| Crystal | Space group | Case | experimental value | Method | Remark | Result |
|---|---|---|---|---|---|---|
| Zn5S4Se | R3m | - | - | vdW-DF-C09 | - | formation energy from the elements -0.84 eV/atom |
| Cu2NiO4 | I41/a, no. 88 | - | - | DFT (PBE) | - | length of lattice vector a 5.222 Å; c-axis length 10.26 Å; ρ 5.930 g/cm³; ⟨d_NN⟩ 1.875 Å |
| BiCuS3 | R-3c, no. 167 | at p = 6 GPa | - | rev-vdW-DF2 | - | calculated E_g 0.00 eV |
| silver chromium diselenide (AgCrSe2) | R3m, no. 160 | under biaxial strain of +3% in the (11-20) plane, other dimensions fixed | - | DFT (PBE) | - | ⟨d_NN⟩ 2.589 Å; shortest Cr–X distance (X in the first shell) 2.560 Å; first-shell Cr bond distance (max.) 2.634 Å |
| PbFCl-type zirconium oxysulfide | - | - | - | PBE0 | - | calculated E_g 2.24 eV |
| Sc2GeSnO7 | Cm | - | - | DFT (PBE) | - | volume 13.8 Å^3/atom |
| MoCr2N3 | P-62c, no. 190 | - | - | DFT (PBEsol) | doubtful: it includes the strain energy of another functional's geometry | formation energy from the elements -0.85 eV/atom |
| gamma-CuTi | - | at p = 4 GPa | CuTi (θ-CuTi, P4/nmm) at ambient pressure: a = 3.118, c = 5.921 Å; CuTi (amorphous) at ambient pressure: density = 6.25 g/cm³ | DFT (PBE) | - | length of lattice vector a 3.092 Å; c-axis length 5.874 Å; ρ 6.589 g/cm³; ⟨d_NN⟩ 2.581 Å; shortest Cu–X distance (X in the first shell) 2.543 Å; first-shell Cu bond distance (max.) 3.133 Å |
| B1 lead telluride | - | - | bulk modulus = 41.1 GPa (NaCl type, single crystal, 298 K, ultrasonic) | DFT (PBE) | - | bulk modulus B_0 39 GPa |
| CuCdBr4 | - | two-dimensional structure | - | DFT (PBE) | - | ⟨d_NN⟩ 2.603 Å; distance between the outermost atomic planes 3.016 Å; length of lattice vector a 3.995 Å; b lattice parameter 6.677 Å; average Cu-site bond length (6 nearest neighbors) 2.649 Å |
| cubic CsO4Cl | F-43m | +2.4% biaxial strain in the (001) plane | - | DFT (LDA) | - | minimum optical phonon frequency ω_min at the Γ point (imaginary modes negative) 43.48 1/cm |
| NbTaC2 | P4/mmm | - | - | PET-OMAD-S (machine-learned potential) | - | bulk modulus B_0 290 GPa |
| Zr2MoRu3Si3 | Amm2 | -2% uniaxial strain along [100] | - | DFT (r2SCAN) | - | calculated E_g 0.00 eV |
| Ba2CaWO6 | I4/m | -1.5% biaxial strain in the (110) plane | unstrained Ba2CaWO6 (I4/m): volume = 14.76 Å³/atom (diffraction) | DFT (r2SCAN) | - | volume 14.6 Å^3/atom |
| Ge4C | C2/m | - | - | GFN1-xTB (tight binding) | - | bulk modulus B_0 88 GPa |
| ordered Hf0.25Zr0.75C | C2/m, no. 12 | (010) in-plane biaxial strain of -1.5% | - | DFT (PBE) | - | length of lattice vector a 10.84 Å; b lattice parameter 3.347 Å; c-axis length 5.663 Å; ρ 8.207 g/cm³; ⟨d_NN⟩ 2.308 Å; shortest Zr–X distance (X in the first shell) 2.312 Å |
| VTiHfN3 | I4mm, no. 107 | - | - | PET-OMat-S (machine-learned potential) | - | minimum optical phonon frequency ω_min at the Γ point (imaginary modes negative) 136.2 1/cm |
| europium digermanide (EuGe2) | P6/mmm, no. 191 | (0001) in-plane biaxial strain of +3% | - | PET-OMat-S (machine-learned potential) | - | strain energy 14.75 meV per atom; mean biaxial stress (tension positive) 3.271 GPa |
| W2SSeTe2 | P3m1 | -1.5% biaxial strain in the (0001) plane | - | rev-vdW-DF2 | - | calculated direct gap E_g,dir 1.289 eV |
| Li4BiCo3O8 | C2/m | - | - | PBE+U | - | length of lattice vector a 10.48 Å; b lattice parameter 6.111 Å; c-axis length 6.075 Å; lattice angle β of the conventional cell 124.6 deg |
| ordered Mg0.5Zn0.5O | R-3m, no. 166 | (0001) in-plane biaxial strain of -0.8% | - | DFT (PBE) | - | volume 9.8 Å^3/atom |
| half-Heusler MnNiSb | F-43m, no. 216 | - | - | DFT (PBEsol) | - | minimum optical phonon frequency ω_min at the Γ point (imaginary modes negative) 185.7 1/cm |
| Be2Ti | Fd-3m | at 9 GPa | - | RPBE | - | volume 10.6 Å^3/atom |
| Cu2SSe | P-6m2 | - | - | WC | - | formation energy from the elements -0.06 eV/atom |
| SrGeMoO6 | P312, no. 149 | - | - | rVV10 | - | volume 13.8 Å^3/atom |
| ordered InGa0.5Al0.5S3 | P-6m2, no. 187 | at p = 3 GPa | - | DFT (PBEsol) | - | length of lattice vector a 3.917 Å; c-axis length 15.11 Å; ρ 4.291 g/cm³; ⟨d_NN⟩ 2.405 Å; shortest In–X distance (X in the first shell) 2.624 Å; first-shell In bond distance (max.) 2.630 Å |
| AlTiSc2O6 | Fm-3m, no. 225 | - | - | SevenNet-l3i5 (machine-learned potential) | - | volume 10.6 Å^3/atom |
| SnTiBa2O6 | Fm-3m, no. 225 | at p = 4 GPa | - | rigid-ion Morse (force field) | - | minimum optical phonon frequency ω_min at the Γ point (imaginary modes negative) 129.8 1/cm |
| GaZn2AgO4 | P2/m, no. 10 | at p = 2 GPa | - | DFT (PBEsol) | - | volume 11.1 Å^3/atom |
| Mn2ReCSn | P4/mmm, no. 123 | - | - | DFT (PBEsol) | - | length of lattice vector a 3.900 Å; c-axis length 4.080 Å; ρ 11.42 g/cm³; ⟨d_NN⟩ 2.129 Å; shortest Mn–X distance (X in the first shell) 1.950 Å; first-shell Mn bond distance (max.) 1.950 Å |
| Ba2AuSbS4 | Pmmm | - | - | r2SCAN+D3(BJ) | - | calculated E_g 0.00 eV |
| zinc blende aluminum arsenide | - | at p = 3 GPa | AlAs (cubic, F-43m) at ambient pressure: a = 5.66 Å (single crystal, 300 K); AlAs (zincblende, F-43m) at ambient pressure: density = 3.7 g/cm³ (298 K) | DFT (PBEsol) | - | length of lattice vector a 5.609 Å; ρ 3.835 g/cm³; ⟨d_NN⟩ 2.429 Å; shortest As–X distance (X in the first shell) 2.429 Å; first-shell As bond distance (max.) 2.429 Å; ΔV/V -3.746 % |